Calculated properties

ZrNbCN in No. 160 | WC | density of states within about 0.2 eV of the Fermi energy 0.345 states/eV per atom | Fermi velocity averaged over the Fermi surface 6.465 10⁵ m/s
α-WP₂, ε = +3% along [001], all other strain components zero | GGA-PBE | density of states within about 0.2 eV of the Fermi energy 0.282 states/eV per atom | E_strained − E_unstrained 14.65 meV atom⁻¹ | uniaxial tensile stress (negative in compression) 10.21 GPa
Zr₂Al in No. 140, under biaxial strain of +0.5% in the (001) plane | GGA-PBE | density of states within about 0.2 eV of the Fermi energy 1.145 states/eV per atom
Bi₂FeAlO₆ in No. 225 | GGA-PBEsol (remark: doubtful) | density of states within about 0.2 eV of the Fermi energy 0.400 states/eV per atom | maximum local spin moment 0.892 μ_B
AgInB₄C₄ in No. 10 | GGA-PBE | density of states within about 0.2 eV of the Fermi energy 0.128 states/eV per atom
CoCu in No. 187, +1% uniaxial strain parallel to [112̄0] | GGA-PBEsol | density of states within about 0.2 eV of the Fermi energy 1.042 states/eV per atom | Fermi velocity averaged over the Fermi surface 3.070 10⁵ m/s | degree of spin polarisation around E_F -65.79 % | maximum local spin moment 1.565 μ_B | E_strained − E_unstrained 0.679 meV atom⁻¹
purple plague (AuAl2) in Fm-3m | r2SCAN meta-GGA | density of states within about 0.2 eV of the Fermi energy 0.294 states/eV per atom | Fermi velocity averaged over the Fermi surface 11.26 10⁵ m/s
PbZnSe₂ in No. 187, lattice fixed to that of PbZnS₂ | DFT-LDA | density of states within about 0.2 eV of the Fermi energy 0.356 states/eV per atom
Ru2CoNiAl4 in R-3m, +2.4% uniaxial strain along [0001] | GGA-PBE | density of states within about 0.2 eV of the Fermi energy 0.222 states/eV per atom | E_strained − E_unstrained 6.301 meV atom⁻¹ | uniaxial tensile stress (negative in compression) 6.512 GPa
SiC in No. 194, ε = +2% along [112̄0], all other strain components zero | GGA-PBEsol | density of states within about 0.2 eV of the Fermi energy 0.111 states/eV per atom
CuMgS₂ in No. 115 | r2SCAN meta-GGA | density of states within about 0.2 eV of the Fermi energy 0.799 states/eV per atom | Fermi velocity averaged over the Fermi surface 2.550 10⁵ m/s
Sr₂RuTaO₆ in No. 123 | GGA-PBEsol | density of states within about 0.2 eV of the Fermi energy 0.277 states/eV per atom | degree of spin polarisation around E_F -31.39 % | maximum local spin moment 0.754 μ_B
GaAl₂ in No. 164, +3% uniaxial strain parallel to [0001] | PBEsol+SOC | density of states within about 0.2 eV of the Fermi energy 0.387 states/eV per atom | Fermi velocity averaged over the Fermi surface 14.28 10⁵ m/s
CaSbBr in Fmmm | revPBE+D3(BJ) | density of states within about 0.2 eV of the Fermi energy 0.182 states/eV per atom
ZnGeN₂ in No. 187 | DFT-LDA | density of states within about 0.2 eV of the Fermi energy 0.337 states/eV per atom
TiSi in Cmmm, +2% uniaxial strain along [010] | GGA-PBEsol | density of states within about 0.2 eV of the Fermi energy 0.591 states/eV per atom | E_strained − E_unstrained 1.983 meV atom⁻¹ | uniaxial tensile stress (negative in compression) 2.067 GPa
Ag₃Al in No. 139 | revTPSS | density of states within about 0.2 eV of the Fermi energy 0.313 states/eV per atom | Fermi velocity averaged over the Fermi surface 10.51 10⁵ m/s
Re₂CoB₂ in No. 127 | r2SCAN meta-GGA | density of states within about 0.2 eV of the Fermi energy 0.604 states/eV per atom
TaMo in No. 65 | GGA-PBE | density of states within about 0.2 eV of the Fermi energy 0.722 states/eV per atom | Fermi velocity averaged over the Fermi surface 6.523 10⁵ m/s
NaTiNBr in No. 160 | r2SCAN meta-GGA (remark: doubtful) | density of states within about 0.2 eV of the Fermi energy 0.192 states/eV per atom | degree of spin polarisation around E_F 93.18 %
PtAu in R-3m | GGA-PBEsol | density of states within about 0.2 eV of the Fermi energy 0.606 states/eV per atom | Fermi velocity averaged over the Fermi surface 6.271 10⁵ m/s
Pb2HfNbO6 in P4/mmm, +2.25% biaxial strain in the (100) plane | GGA-PBE (remark: doubtful) | density of states within about 0.2 eV of the Fermi energy 0.354 states/eV per atom
BaSrAl₇Ge in No. 99 | rSCAN | density of states within about 0.2 eV of the Fermi energy 0.297 states/eV per atom
Ni₃Sn₂Sb₂ in No. 12 | GGA-PBEsol | density of states within about 0.2 eV of the Fermi energy 0.446 states/eV per atom
Fe₂AlB₂ MAB phase | r2SCAN meta-GGA | density of states within about 0.2 eV of the Fermi energy 0.144 states/eV per atom | degree of spin polarisation around E_F 64.79 % | maximum local spin moment 1.613 μ_B; vs measured: ordered moment = 1.19 μB (powder, for Fe, 2 K, saturation magnetization per Fe atom)
GaAlNAs in No. 156 | DFT-LDA | density of states within about 0.2 eV of the Fermi energy 0.139 states/eV per atom
BaTi₃O₆ in No. 123 | GGA-PBEsol | density of states within about 0.2 eV of the Fermi energy 0.425 states/eV per atom | degree of spin polarisation around E_F 61.62 %
HfSnS3Se in Cm, -1% biaxial strain in the (001) plane | PBE+D3(BJ) (remark: doubtful) | density of states within about 0.2 eV of the Fermi energy 0.118 states/eV per atom
In2GaP2Sb in I4mm | SCAN | density of states within about 0.2 eV of the Fermi energy 0.512 states/eV per atom
Pt₂GeSi in No. 11 | GGA-PBE | density of states within about 0.2 eV of the Fermi energy 0.247 states/eV per atom
BiSe in No. 225, P = 1 GPa | PBE+D4 | density of states within about 0.2 eV of the Fermi energy 0.717 states/eV per atom | Fermi velocity averaged over the Fermi surface 9.997 10⁵ m/s
WC-type NbN in No. 187, under biaxial strain of -2.4% in the (0001) plane | r2SCAN meta-GGA | density of states within about 0.2 eV of the Fermi energy 0.075 states/eV per atom | E_strained − E_unstrained 31.69 meV atom⁻¹ | average in-plane stress (tensile positive) -20.26 GPa